Calculations on SnCoLa<sub>2</sub> (#160) with optB88-vdW yield an average volume per atom of 25.5 Å^3/atom.
Calculations on Sc<sub>6</sub>Mg<sub>2</sub>C (#225) with mBEEF yield an average volume per atom of 22.1 Å^3/atom.
With SevenNet-0+D3(BJ) (machine-learned potential), we obtain for Cd<sub>3</sub>CaF<sub>4</sub>Cl<sub>4</sub> (#6) an average volume per atom of 19.9 Å^3/atom.
Calculations on Al<sub>2</sub>Ga<sub>2</sub>As<sub>2</sub>PSb (#3) with TPSSh yield an average volume per atom of 23.8 Å^3/atom.
With LDA, we obtain for CdSc2O (R3m) an average volume per atom of 15.6 Å^3/atom.
With PBEsol, we obtain for LaGd2In (P4/mmm) (remark: not the ground state) an average volume per atom of 29.2 Å^3/atom.
Calculations on hexagonal CoMnGe (uniaxial [11-20] strain of +3%) with HSE03 yield an average volume per atom of 13.6 Å^3/atom.
With PBEsol, we obtain for Cs4AuHCl2 (P2/m) (+1% uniaxial strain along [010]) an average volume per atom of 40.4 Å^3/atom.
As measured, NbLaO4 (C2/c) has a volume of 13.95 Å³/atom (diffraction). With HSE06, we obtain for t-NbLaO<sub>4</sub> an average volume per atom of 14.1 Å^3/atom.
With r2SCAN+D3(BJ), we obtain for Cd<sub>4</sub>BeS<sub>5</sub> (#82) (under 2 GPa) an average volume per atom of 21.7 Å^3/atom.
Calculations on InAl2N3 (Imm2) (+1% biaxial strain in the (010) plane) with PBEsol yield an average volume per atom of 12.1 Å^3/atom.
Calculations on Sc4AsSe3 (Cmmm) (+1% biaxial strain in the (001) plane) with PBEsol yield an average volume per atom of 20.0 Å^3/atom.
In the lab, SrLiSb (Pnma) shows a volume of 27.29 Å³/atom (diffraction). With PBEsol+D3, we obtain for SrLiSb (#187) an average volume per atom of 27.5 Å^3/atom.
With EAM (force field), we obtain for Ag<sub>2</sub>Ni<sub>3</sub>Co (#10) an average volume per atom of 13.5 Å^3/atom.
With PBEsol, we obtain for Zn<sub>4</sub>PdY (#160) an average volume per atom of 16.2 Å^3/atom.
With PBEsol, we obtain for Al<sub>3</sub>NP<sub>2</sub> (#186) (under 2.5 GPa) an average volume per atom of 16.4 Å^3/atom.
With LDA, we obtain for GaInCu<sub>2</sub>Se<sub>4</sub> (#82) an average volume per atom of 22.0 Å^3/atom.
With PBEsol, we obtain for PtRbO<sub>6</sub>I (#149) (+0.8% (11-20) biaxial strain) an average volume per atom of 16.7 Å^3/atom.
Experimentally, InN (P63mc) has a volume of 15.39 Å³/atom (diffraction). With HSE06, we obtain for InN (F-43m) an average volume per atom of 15.5 Å^3/atom.
With OFR2, we obtain for Na<sub>4</sub>H<sub>2</sub>O<sub>2</sub>BrCl (#6) an average volume per atom of 15.3 Å^3/atom.
With rev-vdW-DF2, we obtain for Cu<sub>2</sub>RuW (#38) an average volume per atom of 13.2 Å^3/atom.
With r2SCAN, we obtain for CdSnGeZnS4 (Pm) an average volume per atom of 23.5 Å^3/atom.
Calculations on InGaAsSb (R3m) with r2SCAN+D3(BJ) yield an average volume per atom of 28.5 Å^3/atom.
Calculations on Al<sub>5</sub>In<sub>3</sub>P<sub>6</sub>As<sub>2</sub> (#160) with r2SCAN yield an average volume per atom of 23.0 Å^3/atom.
Calculations on SnCdPAs (#24) (+2% (100) biaxial strain) with r2SCAN+D3(BJ)-ATM yield an average volume per atom of 27.0 Å^3/atom.
With PBEsol, we obtain for GaSb<sub>4</sub>P<sub>2</sub>As<sub>3</sub> (#44) an average volume per atom of 27.2 Å^3/atom.
Calculations on TlMgP (#129) with r2SCAN yield an average volume per atom of 24.0 Å^3/atom.
Calculations on Al<sub>3</sub>GaAs<sub>2</sub>Sb<sub>2</sub> (#156) with r2SCAN yield an average volume per atom of 26.1 Å^3/atom.
Calculations on TiAsPS<sub>6</sub> (#146) with PET-OMAD-S+D3(BJ) (machine-learned potential) yield an average volume per atom of 20.2 Å^3/atom.
With r2SCAN, we obtain for Ga<sub>6</sub>PdY (#123) an average volume per atom of 18.3 Å^3/atom.
With HISS, we obtain for Zr2Pd2LiAg (Amm2) an average volume per atom of 17.6 Å^3/atom.
With r2SCAN, we obtain for Ti2TaCu3 (Pmmm) an average volume per atom of 14.2 Å^3/atom.